PET-MAD-S 1.6 (machine-learned potential) run on NbCoMo4 (space group Cmm2) finished: lowest Γ-point phonon frequency excluding acoustic modes (imaginary reported as negative) = 49.55 cm-1
PBEsol run on monoclinic Ag2GeS3 (space group #9), biaxially strained by -1% in the (010) plane finished: lowest Γ-point phonon frequency excluding acoustic modes (imaginary reported as negative) = 21.17 cm-1
HSE06 run on orthorhombic In2Se (space group #63) finished: lowest Γ-point phonon frequency excluding acoustic modes (imaginary reported as negative) = 10.50 cm-1
HSE06 run on InScCu2O2Te2 (space group P4mm) finished: lowest Γ-point phonon frequency excluding acoustic modes (imaginary reported as negative) = 11.58 cm-1
PET-OMat-S (machine-learned potential) run on NiAs-type SnIr finished: lowest Γ-point phonon frequency excluding acoustic modes (imaginary reported as negative) = 97.57 cm-1
r2SCAN run on tetragonal Sn2Zn4CdMg5 (space group #139), under biaxial strain of +2.4% in the (001) plane, other dimensions fixed finished: lowest Γ-point phonon frequency excluding acoustic modes (imaginary reported as negative) = 17.57 cm-1
HSE12 run on CuAl2-type In2Ag finished: lowest Γ-point phonon frequency excluding acoustic modes (imaginary reported as negative) = 52.94 cm-1
r2SCAN run on rhombohedral Al4Pt3Co (space group #146), under an applied pressure of 1.5 GPa finished: lowest Γ-point phonon frequency excluding acoustic modes (imaginary reported as negative) = 99.13 cm-1
rVV10 run on trigonal Hf5S3Se5Te2 (space group #156), biaxially strained by +1.5% in the (0001) plane finished: lowest Γ-point phonon frequency excluding acoustic modes (imaginary reported as negative) = 12.02 cm-1
PBEsol run on orthorhombic TaLaO4 (space group #36), biaxially strained by -2.4% in the (010) plane finished: lowest Γ-point phonon frequency excluding acoustic modes (imaginary reported as negative) = 66.36 cm-1, ⟨ε∞⟩ = 5.141, direction-averaged n(0) = 2.267; vs lab value: unstrained TaLaO4 (monoclinic P21/c): electronic permittivity = 4.63 (ceramic, 300 K, infrared reflectivity fit)
PBEsol run on tetragonal Mg2Be2STe3 (space group #115) finished: lowest Γ-point phonon frequency excluding acoustic modes (imaginary reported as negative) = 28.90 cm-1
PBEsol run on LiHfRhGe (space group F-43m) finished: lowest Γ-point phonon frequency excluding acoustic modes (imaginary reported as negative) = 172.0 cm-1, ⟨ε∞⟩ = 17.14, direction-averaged n(0) = 4.140, Δn (ne − no) = 0.000
PET-OMAD-S (machine-learned potential) run on L12 Cu3Al (space group #221), under an applied pressure of 3 GPa finished: lowest Γ-point phonon frequency excluding acoustic modes (imaginary reported as negative) = 169.8 cm-1
WC run on tetragonal AlInNa2Se4 (space group #82) (remark: doubtful: it relaxed to a cell whose proportions differ from the given one's by over 8%) finished: lowest Γ-point phonon frequency excluding acoustic modes (imaginary reported as negative) = 52.34 cm-1
MACE-MPA-0 (machine-learned potential) run on Zr4N2TeSe (space group P-6m2) finished: lowest Γ-point phonon frequency excluding acoustic modes (imaginary reported as negative) = 77.12 cm-1
PET-OMat-S (machine-learned potential) run on cubic GaCo2Fe (space group #225) finished: lowest Γ-point phonon frequency excluding acoustic modes (imaginary reported as negative) = 209.0 cm-1
PBEsol run on orthorhombic SnInHf (space group #63) finished: lowest Γ-point phonon frequency excluding acoustic modes (imaginary reported as negative) = 62.96 cm-1
SevenNet-0 (machine-learned potential) run on hexagonal Ga2BaO4 (space group #182) finished: lowest Γ-point phonon frequency excluding acoustic modes (imaginary reported as negative) = -97.80 cm-1
SevenNet-l3i5 (machine-learned potential) run on hexagonal Hf2GeN (space group #194) finished: lowest Γ-point phonon frequency excluding acoustic modes (imaginary reported as negative) = 49.42 cm-1
N12 run on double perovskite ScBa2SbO6 finished: lowest Γ-point phonon frequency excluding acoustic modes (imaginary reported as negative) = 102.1 cm-1, ⟨ε∞⟩ = 4.390, direction-averaged n(0) = 2.095, Δn (ne − no) = 0.000
PET-OMat-S (machine-learned potential) run on monoclinic NiCuO2 (space group #12), biaxially strained by -1% in the (001) plane finished: lowest Γ-point phonon frequency excluding acoustic modes (imaginary reported as negative) = 135.0 cm-1
HSE06+D3 run on orthorhombic SO2 (space group #19) finished: lowest Γ-point phonon frequency excluding acoustic modes (imaginary reported as negative) = 45.14 cm-1
HSE06 run on monoclinic PtPdBa2H8 (space group #12) finished: lowest Γ-point phonon frequency excluding acoustic modes (imaginary reported as negative) = 56.01 cm-1
PET-OMat-S (machine-learned potential) run on orthorhombic CdPb4Te5 (space group #71) finished: lowest Γ-point phonon frequency excluding acoustic modes (imaginary reported as negative) = -45.65 cm-1
r2SCAN run on trigonal Zn4SSeTe2 (space group #156) finished: lowest Γ-point phonon frequency excluding acoustic modes (imaginary reported as negative) = 36.91 cm-1
PET-OMAD-S (machine-learned potential) run on ZrMo5 (space group Cmmm) finished: lowest Γ-point phonon frequency excluding acoustic modes (imaginary reported as negative) = 173.9 cm-1
r2SCAN run on chalcopyrite CdSiAs2 finished: lowest Γ-point phonon frequency excluding acoustic modes (imaginary reported as negative) = 51.04 cm-1, directionally averaged lattice thermal conductivity κL at 300 K = 7.973 W/m-K, 300 K lattice thermal conductivity (LTC) transverse to the c axis = 8.238 W/m-K, c-axis lattice thermal conductivity at 300 K = 7.443 W/m-K, orientation-averaged phonon thermal conductivity at 300 K for isotopically pure material = 8.105 W/m-K
PBEsol run on trigonal PbCd2S2Te (space group #156), at the lattice parameters of Cd2HgS2Te finished: lowest Γ-point phonon frequency excluding acoustic modes (imaginary reported as negative) = -26.02 cm-1
PBEsol run on Ge5SSe2Te2 (space group R3m) finished: lowest Γ-point phonon frequency excluding acoustic modes (imaginary reported as negative) = 42.47 cm-1, directionally averaged lattice thermal conductivity κL at 300 K = 1.125 W/m-K, 300 K lattice thermal conductivity (LTC) transverse to the c axis = 1.251 W/m-K, c-axis lattice thermal conductivity at 300 K = 0.873 W/m-K, orientation-averaged phonon thermal conductivity at 300 K for isotopically pure material = 1.129 W/m-K
HSE06 run on rhombohedral Zn4S3Te (space group #160), [0001] axis strained uniaxially by -3% finished: lowest Γ-point phonon frequency excluding acoustic modes (imaginary reported as negative) = 41.40 cm-1
r2SCAN run on tetragonal Ga2CuAsS2 (space group #119), [100] axis strained uniaxially by -1% finished: lowest Γ-point phonon frequency excluding acoustic modes (imaginary reported as negative) = 73.02 cm-1
PBEsol run on hexagonal In3P2As (space group #186) finished: lowest Γ-point phonon frequency excluding acoustic modes (imaginary reported as negative) = 29.34 cm-1, directionally averaged lattice thermal conductivity κL at 300 K = 28.06 W/m-K, 300 K lattice thermal conductivity (LTC) transverse to the c axis = 29.94 W/m-K, c-axis lattice thermal conductivity at 300 K = 24.31 W/m-K, orientation-averaged phonon thermal conductivity at 300 K for isotopically pure material = 28.15 W/m-K